Simulation summary

## monoclinic Bi1 K1 O2 (010) surface (#15)
r²SCAN results
ionisation energy: 4.0 eV

## MgCu2-type ZrW2
r²SCAN results
G-modulus: 93 GPa
Young's modulus E: 245 GPa

## GdZnAlGe2 (P3m1)
r²SCAN results
volume per atom: 21 A^3/atom

## tetragonal Al2 Ir3 Ti3 (#123)
GGA-PBEsol results
net magnetic moment μ: 0.0 Bohr magnetons per atom

## orthorhombic Rh1 Sc2 Sn6 (#65)
r²SCAN results
volume per atom: 23 A^3/atom

## cubic Br8 Co1 Na6 (#225)
r²SCAN results
bulk modulus K: 20 GPa

## triclinic Li1 Mo8 O44 P8 (#2)
r²SCAN+U results
remark: the magnetic order is undecided
net magnetic moment μ: 0.0 Bohr magnetons per atom

## monoclinic Mn2 O7 P1 V1 (#8)
r²SCAN+U results
volume per atom: 12 A^3/atom

## Mn2Ni (I4/mmm)
r²SCAN results
E_form: -0.2 eV/atom

## monoclinic B1 P2 Rb3 (#15)
r²SCAN results
net magnetic moment μ: 0.0 Bohr magnetons per atom

## Al4CO4 (Cmc21)
r²SCAN+rVV10 results
E_form: -2.5 eV/atom
measured: formation enthalpy = -2303 kJ/mol, or -2.652 eV/atom (powder, 298.15 K, vapour pressure measurements)

## TeSe (P3121), (10-10) surface
r²SCAN+rVV10 results
ionisation energy: 5.1 eV